Calculated properties

When orthorhombic Li4CuZnO4 in Pmm2 is calculated with DFT-r2SCAN, the V/N is 9.5 Å3/atom.
We ran r2SCAN+rVV10 on tetragonal ordered In0.5Al0.5P in I-42d and found that its V/N is 22.8 Å3/atom.
We ran r2SCAN+U on orthorhombic AlCrF5 in Cmmm and found that its V/N is 14.4 Å3/atom.
When rhombohedral Ge2H3Cl2 in R3 is calculated with r2SCAN+D4, the V/N is 20.1 Å3/atom.
We ran DFT-r2SCAN on monoclinic Na3Ni2OsO6 in C2/m and found that its V/N is 10.5 Å3/atom.
When Na2HgSnSe4 in I-4 is calculated with DFT-HSE06, the V/N is 31.2 Å3/atom.
We ran r2SCAN+U on orthorhombic CaFe2O4 in Cmcm and found that its V/N is 10.7 Å3/atom.
As measured, Fe2O3 (R-3c) has a volume of 10.06 Å³/atom (diffraction). When rhombohedral Fe2O3 in R-3 is calculated with r2SCAN+U, the V/N is 10.7 Å3/atom.